chlorine monofluoride (ClF) [#14] was studied in r2SCAN+rVV10, where its electron density-of-states effective mass equals 0.97 mₑ, its 300 K effective density of conduction-band states NC equals 2.4e+19 cm⁻³, its energy offset of the second conduction band from the first equals 0.60 eV, its hole eff. mass equals 4.3 mₑ, its hole DOS effective mass equals 7.2 mₑ and its effective DOS Nv (T = 300 K) equals 4.9e+20 cm⁻³. YTiIr2 [#225] was studied in r2SCAN, where its Y 4d orbital occupancy per atom equals 2.3, its occupied Y 4d band center relative to the Fermi level equals -3.67 eV, its Ti 3d orbital occupancy per atom equals 2.7, its occupied Ti 3d band center relative to the Fermi level equals -2.75 eV, its Ir 5d orbital occupancy per atom equals 8.0 and its occupied Ir 5d band center relative to the Fermi level equals -3.30 eV. Within HSE06, CaMnAs2O7 [P21/c] is found to have a calculated electronic band gap of 3.60 eV. CaIn2Sb2 [#194] was studied in r2SCAN+rVV10, where its mean Bader charge on calcium atoms equals 1.43 e, its mean Bader charge on indium atoms equals 0.41 e and its mean Bader charge on antimony atoms equals -1.13 e. CaNi2O4 [#57] was studied in r2SCAN+U, where its electric field gradient Vzz at Ca equals 2.53 ×10²¹ V/m², its electric field gradient asymmetry η at the calcium nucleus equals 0.16, its absolute value of the nuclear quadrupole coupling constant of calcium equals 2.49 MHz, its maximum calcium nuclear quadrupole resonance (NQR) frequency equals 0.533 MHz, its electric field gradient Vzz at Ni equals -3.30 ×10²¹ V/m² and its electric field gradient asymmetry η at the nickel nucleus equals 0.95. GdCrBr6 [#5] was studied in r2SCAN+U+rVV10 shifted to the HSE06 gap, where its E_onset (direct absorption, α = 1/μm) equals 3.31 eV, its calculated absorption edge offset above Eg equals 0.28 eV, its E_onset (direct absorption, α = 10/μm) equals 3.47 eV, its α_direct at λ = 589 nm equals 0.00 per μm and its maximum theoretical PV efficiency for a 0.5-micrometer-thick absorber (direct absorption only) equals 2.0 %. Within r2SCAN, ScTi2Cu4 [I4/mmm] is found to have an elastic constant C11 of 170 GPa, an elastic constant C12 of 118 GPa, an elastic constant C13 of 103 GPa, an elastic constant C33 of 191 GPa, an elastic constant C44 of 72.7 GPa and an elastic constant C66 of 101 GPa. Within r2SCAN+U, MgAl2VO6 [P1] is found to have an electric field gradient Vzz at Mg of 1.24 ×10²¹ V/m², an electric field gradient asymmetry η at the magnesium nucleus of 0.18, an absolute value of the nuclear quadrupole coupling constant of magnesium of 5.98 MHz, a maximum magnesium nuclear quadrupole resonance (NQR) frequency of 1.78 MHz, an electric field gradient Vzz at V of 7.52 ×10²¹ V/m² and an electric field gradient asymmetry η at the vanadium nucleus of 0.09. Within r2SCAN, BaPtZnSn2 [#129] is found to have an Im ε_inter at ħω = 0.5 eV of 44, an Im ε_inter at ħω = 0.75 eV of 29, an Im ε_inter at ħω = 1 eV of 29, an Im ε_inter at ħω = 1.25 eV of 18, an Im ε_inter at ħω = 1.5 eV of 16 and an Im ε_inter at ħω = 2 eV of 15. Ba2ZnZrSe5 [Cmc21] was studied in r2SCAN+rVV10, where its electron density-of-states effective mass equals 0.97 mₑ, its 300 K effective density of conduction-band states NC equals 2.4e+19 cm⁻³, its energy offset of the second conduction band from the first equals 0.18 eV, its hole eff. mass equals 1.3 mₑ, its hole DOS effective mass equals 1.5 mₑ and its effective DOS Nv (T = 300 K) equals 4.4e+19 cm⁻³. Within r2SCAN+U, CaCoTe2O8 [Cmmm] is found to have a B/G of 2.24, a longitudinal wave velocity of 6.30 km/s, a shear-wave speed cs of 3.34 km/s, an average sound velocity of 3.73 km/s, a θ_Debye of 481 K and a theoretical minimum κL of 1.4 W/m·K. FeAlH3 [#63] was studied in r2SCAN+rVV10, where its average volume of iron atoms by Bader partitioning equals 14.1 Å³, its average volume of aluminum atoms by Bader partitioning equals 4.9 Å³ and its average volume of hydrogen atoms by Bader partitioning equals 5.7 Å³. C12H12CuN2O8 [#2] was studied in r2SCAN+rVV10, where its volume equals 9.1 A^3/atom. Experiment gives it a volume of 9.74 Å³/atom (296 K, diffraction). MoIr2Zn [#123] was studied in r2SCAN, where its CIELAB lightness L* equals 84, its a* (CIELAB colour) equals -2, its b* value equals 5 and its CIELAB chroma C* equals 6. Within r2SCAN, Ni12InSb3 [#123] is found to have a width of the photon-energy range with hyperbolic dispersion of 0.00 eV and an average interband contribution to Im(ε) in the 800–2500 nm range of 51. La4Mg3Ga [#123] was studied in r2SCAN, where its g(EF) equals 1.00 per eV per atom. CaLa5In4 [#123] was studied in r2SCAN, where its largest spin magnetic moment in an atom-centered sphere equals 0.34 Bohr magnetons. RbNaCoO3 [#15] was studied in HSE06, where its max. abs. magnetic moment per Co atom (within atomic spheres) equals 2.15 Bohr magnetons and its max. abs. magnetic moment per O atom (within atomic spheres) equals 0.42 Bohr magnetons. Within r2SCAN+rVV10, Mg(SH)Cl [#186] is found to have a hole effective mass mh* in the (001) plane of 1.5 mₑ and a hole effective mass along c of 40 mₑ. K3NaZr2O6 [C2/m] was studied in r2SCAN, where its electric field gradient Vzz at Na equals 0.93 ×10²¹ V/m², its electric field gradient asymmetry η at the sodium nucleus equals 0.24, its absolute value of the nuclear quadrupole coupling constant of sodium equals 2.34 MHz, its maximum sodium nuclear quadrupole resonance (NQR) frequency equals 1.18 MHz, its electric field gradient Vzz at Zr equals 4.07 ×10²¹ V/m² and its electric field gradient asymmetry η at the zirconium nucleus equals 0.07. LiTlPbO4 [#74] was studied in r2SCAN+SOC, where its valence-band spin splitting equals 0.00 meV, its spin-splitting parameter α of the valence band equals 0.00 eV Å, its magnitude of the conduction-band spin splitting equals 0.00 meV and its spin-splitting strength α in the conduction band equals 0.00 eV Å. Fe6Al2C [#123] was studied in r2SCAN (remark: metallic, and in good metals electrons carry most of the heat), where its B/G equals 2.05, its longitudinal wave velocity equals 6.39 km/s, its shear-wave speed cs equals 3.47 km/s, its average sound velocity equals 3.88 km/s, its θ_Debye equals 511 K and its theoretical minimum κL equals 1.5 W/m·K. The 121Sb Mössbauer spectrum of C6H24Cl6N3Sb [#2] was studied in r2SCAN+rVV10, where its chemical isomer shift of antimony with respect to InSb equals -7.52 mm/s, its antimony nuclear quadrupole coupling e²Qq equals 7.44 mm/s, its electric field gradient Vzz at Sb equals -17.0 ×10²¹ V/m² and its electric field gradient asymmetry η at the antimony nucleus equals 0.24. Within r2SCAN, AgHgRhF6 [P-31c] is found to have an average volume of silver atoms by Bader partitioning of 20.1 Å³, an average volume of mercury atoms by Bader partitioning of 19.8 Å³, an average volume of rhodium atoms by Bader partitioning of 12.1 Å³ and an average volume of fluorine atoms by Bader partitioning of 13.4 Å³. ScTa2Ru2 [#63] was studied in r2SCAN, where its bulk resistivity times mean free path along the axis where the product is largest equals 34.1 ×10⁻¹⁶ Ω m². Nb2V3W [#166] was studied in r2SCAN, where its average volume of niobium atoms by Bader partitioning equals 16.4 Å³, its average volume of vanadium atoms by Bader partitioning equals 13.0 Å³ and its average volume of tungsten atoms by Bader partitioning equals 22.3 Å³. Within r2SCAN, MnCu5Ga2 [#123] is found to have a g(EF) of 0.24 per eV per atom. Within r2SCAN, Ca5Zr3F22 [#18] is found to have an average volume of calcium atoms by Bader partitioning of 11.5 Å³, an average volume of zirconium atoms by Bader partitioning of 9.2 Å³ and an average volume of fluorine atoms by Bader partitioning of 12.7 Å³. Ca2Fe3O8 [P-1] was studied in r2SCAN+U, where its elastic constant C24 equals -1.1 GPa, its elastic constant C25 equals 11.9 GPa, its elastic constant C26 equals 14.0 GPa, its elastic constant C34 equals -1.9 GPa, its elastic constant C35 equals -3.9 GPa and its elastic constant C36 equals 2.1 GPa. Ta2VGa2 [#127] was studied in r2SCAN, where its volume equals 15.7 A^3/atom. zircon-type ScVO4 [I41/amd] was studied in r2SCAN+SOC, where its valence-band spin splitting equals 0.00 meV, its spin-splitting parameter α of the valence band equals 0.00 eV Å, its magnitude of the conduction-band spin splitting equals 0.00 meV and its spin-splitting strength α in the conduction band equals 0.00 eV Å. La2IrSi3 [Fmmm] was studied in r2SCAN, where its average interband contribution to Im(ε) in the 800–2500 nm range equals 24.